Computed values

Within DFT (PBEsol), Sc6Sn2As (space group P-62m) is found to have a volume of 21.6 Å³ per atom.

Within DFT (r2SCAN), Cr3C (space group Pnma) is found to have a volume of 9.6 Å³ per atom.

Pd10CdGaAs2 (space group Pmmm) (-1% biaxial strain in the (100) plane) was studied in DFT (r2SCAN), where its volume equals 15.7 Å³ per atom.

Measurements on SiC (R3m) find a volume of 10.36 Å³/atom (diffraction). 84R-carborundum was studied in r2SCAN50, where its volume equals 10.1 Å³ per atom.

When GaNbO4 (C2) is measured, the volume is 12.59 Å³/atom (diffraction). GaNbO4 (gallium orthoniobate) (space group C2/m) was studied in PET-OMat-S (machine-learned potential), where its volume equals 13.0 Å³ per atom.

W2Ir4CuNi (space group P4/nmm) was studied in PET-OMAD-S (machine-learned potential), where its volume equals 13.7 Å³ per atom.

Measurements on HgF (I4/mmm) find a volume of 18.25 Å³/atom (diffraction). HgF (dimercury difluoride) (space group P63mc) was studied in r2SCAN+D3(BJ), where its volume equals 17.1 Å³ per atom.

Within hybrid DFT (HSE06), Ga4SiC4 (space group P63mc) (+0.75% biaxial strain in the (0001) plane) is found to have a volume of 12.0 Å³ per atom.